WMoN2 (P3m1), neutral N vacancy (next to 1 Mo and 3 W), 36-atom cell by DFT-LDA -> mean outward shift of the defect site's first shell of neighbours -0.114 Å, largest shift of a host atom 0.215 Å
(112̄0) BaCaF₄ surface (R3̄m, no. 166), 8.3 Å thick by PBE0@PBE -> electron affinity 0.46 eV
fergusonite YNbO₄ (C2/c, no. 15) by PET-MAD-S 1.6 (machine-learned potential) -> volume 12.3 Å³ per atom [lab value: volume = 12.22 Å³/atom (diffraction)]
(101̄0) Nb₂AlC MAX phase surface (P6₃/mmc, no. 194), 5.4 Å thick by DFT (r2SCAN) (remark: doubtful) -> density of states within about 0.2 eV of the Fermi level 0.480 states/eV per atom
diamond-cubic Ge (Fd-3m), (001) surface, 13.0 Å film, hydrogen-capped by RPBE -> electron affinity 3.85 eV
PdNiSi₂ (P2₁/m, no. 11), point defect Ga_Si (8-fold site), 25% Ga substitution by DFT (PBE) -> lattice constant a 5.575 Å, lattice constant b 3.284 Å, lattice constant c 6.095 Å, mean distance from the doped site to its 8 nearest neighbours 2.574 Å, change in volume per atom 1.888 %
(101̄0) 2H-GaP surface, 6.6 Å thick by DFT (PBE) (remark: doubtful: it includes the strain energy of another functional's geometry) -> surface energy 0.61 J/m² [lab value: GaP (zinc-blende, F-43m): surface energy = 1.9 J/m² ((110) face)]
defect chalcopyrite HgGa₂S₄, point defect In_Hg, 1 in every 5 substituted by PBE+D3(BJ) (remark: doubtful: it includes the strain energy of another functional's geometry) -> substitution energy 0.22 eV
(0001) Re₃Ni surface (P6₃/mmc, no. 194), 4.4 Å thick by DFT (PBE) -> surface energy 2.75 J/m²
NbW3S4Se4 (P3m1), neutral W vacancy (site 2 of 3), 36-atom cell, from the pure elements by MACE-MPA-0 (machine-learned potential) (remark: doubtful: it includes the strain energy of another functional's geometry) -> defect formation energy 3.52 eV
Fe (Fm3̄m, no. 225) by revPBE (remark: doubtful) -> density of states within about 0.4 eV of the Fermi level 1.769 states/eV per atom
periclase (MgO), (110) slab, 4.5 Å thick by DFT (PBEsol) -> electron affinity 3.33 eV [lab value: MgO (rocksalt, Fm-3m): electron affinity = 0.85 eV (300 K)]
VBrCl (Cm) by PBE+D3(BJ) -> largest spin moment on one atom 2.324 μB
WO3 (Pm-3m), neutral W vacancy, 32-atom cell by DFT (r2SCAN) -> computed gap between filled and empty levels 0.000 eV
Sb₄S₃Se₃ (Pm, no. 6), two-dimensional structure, 1 monolayer by DFT-LDA (remark: doubtful) -> ionization potential 5.47 eV
(112̄0) CuPt-ordered In₂SbAs surface (R3m, no. 160), 6.8 Å thick by DFT (PBE) -> surface energy 0.39 J/m²
(100) beta-NaFeO2-type ZnGeN₂ surface, 10.9 Å thick by revPBE+D3(BJ) -> computed band gap 1.11 eV [lab value: bulk ZnGeN2 (Pna21): band gap = 3.2 eV (powder, diffuse reflectance at room temperature)]
eta-AuSn4 (Ccce), (001) surface, 9.7 Å film by DFT (PBE) -> work function 4.39 eV
GaSe, point defect V_Se⁰ in a sheet, biaxial strain ε∥ = +2%, cell size 36 atoms by PBE+D3 -> ionization potential 5.46 eV
AlN (F-43m), P substituting for N, 1 in 27 by SevenNet-0+D3(BJ) (machine-learned potential) -> substitution energy 4.50 eV
Sn2S3Se, neutral Se-on-S antisite (site 1 of 3) in a sheet, 36-atom cell by DFT (PBE) -> ionization potential 6.19 eV
GaAl2 (C2/m), (100) surface, 14.0 Å film by r2SCAN+D3(BJ) -> work function 4.16 eV
ZrTiO4 (I-4m2), Sc substituting for Ti, under -1% of biaxial strain in the (001) plane, 1 in 5 by DFT-LDA -> net spin moment of the cell 1 μB, largest spin moment on one atom 0.176 μB
HfTiSi₂ (Pmc2₁, no. 26) by DFT (PBEsol) -> lattice constant a 3.697 Å, lattice constant b 5.106 Å, lattice constant c 6.684 Å